Simulation summary

cubic Al4P3N (No. 215) / PBEsol / calculated smallest valence-to-conduction band gap at the same k-point: 0.523 eV
GeSb2S4 (R3m), -0.5% uniaxial strain along [0001] / rVV10 / calculated smallest valence-to-conduction band gap at the same k-point: 0.239 eV
xenotime YPO4 / HSE06 / calculated smallest valence-to-conduction band gap at the same k-point: 8.056 eV [experiment: optical gap = 8.55 eV (powder, 7 K, exciton peak in VUV luminescence excitation spectrum)]
3C-SiC (No. 216), +2.4% shear strain between [001] and [110] / B3LYP / calculated smallest valence-to-conduction band gap at the same k-point: 6.168 eV [experiment: unstrained SiC (3C, F-43m): smallest direct gap = 6.0 eV (298 K)]